Calculated properties

tetragonal ordered Hf0.25Zr0.75S2 (P-4m2) by SevenNet-0 (machine-learned potential) -> K0 116 GPa
TaSnS4, sheet, +1.5% uniaxial strain in its plane, at right angles to a shortest lattice vector by DFT (LDA) -> D(E) averaged from about 0.2 eV below to about 0.2 eV above EF 0.416 states/eV per atom, elastic strain energy 2.065 meV/atom, in-plane uniaxial stress (+ tensile, − compressive) 1.072 N/m
monoclinic Au10CdSn (C2), +0.75% (001) biaxial strain by DFT-PBE -> D(E) averaged from about 0.4 eV below to about 0.4 eV above EF 0.294 states/eV per atom, elastic strain energy 0.688 meV/atom, average in-plane stress (σxx + σyy)/2 (tensile > 0) 1.031 GPa
trigonal ordered GaTe0.25Se0.75 (P3m1), under an applied pressure of 1 GPa by PBE+D3(BJ) -> ΔV/V0 -3.062 %
tetragonal KAu2BN2 (I4/mmm) by DFT-r2SCAN -> average volume per atom 16 Å³/atom
BiInSTe2, sheet by DFT (LDA) -> computed band gap 0.5 eV
tetragonal Sr2NbSnO6 (I4/m) by DFT-PBE -> computed band gap 0.0 eV
monoclinic InScAl2O6 (P21/c), -0.5% (001) biaxial strain by PET-MAD-S 1.6 (machine-learned potential) -> minimum optical phonon frequency ω_min at the Γ point (imaginary modes negative) -108.5 cm^-1
orthorhombic SnGeSi2O8 (Pmmm) by PBE0@PBE -> computed band gap 4.4 eV
zinc-blende ZnS (F-43m), -1.2% biaxial strain in the (001) plane by DFT (LDA) -> conduction-band effective mass 0.17 m_0 [measured: unstrained ZnS (F-43m): electron mass 0.2 m_e (infrared cyclotron resonance in pulsed fields)]
tetragonal YPbPS (P4/mmm) by RPBE -> K0 65 GPa
InGaAl2O6 (R3) by DFT-PBE -> total (electronic + ionic) dielectric constant 14
B1-MoN by DFT-PBEsol -> D(E) averaged from about 0.2 eV below to about 0.2 eV above EF 0.802 states/eV per atom, Fermi velocity averaged over the Fermi surface 6.406 10⁵ m/s
tetragonal ordered Ge0.25Si0.75O2 (P-4m2), under an applied pressure of 6 GPa by HSE06@PBE -> computed lowest direct band-gap energy E_dir 6.872 eV
monoclinic Bi2In4SeTe8 (Cm) by r2SCAN+D3(BJ) -> average distance from the In site to its 6 nearest neighbors 3.008 Å
monoclinic HfTa2Nb4N7 (Cm), +0.5% (001) biaxial strain by DFT-PBE -> longest Ta–neighbour distance in the first coordination sphere 2.251 Å, relative change in the (001) interplanar spacing -0.451 %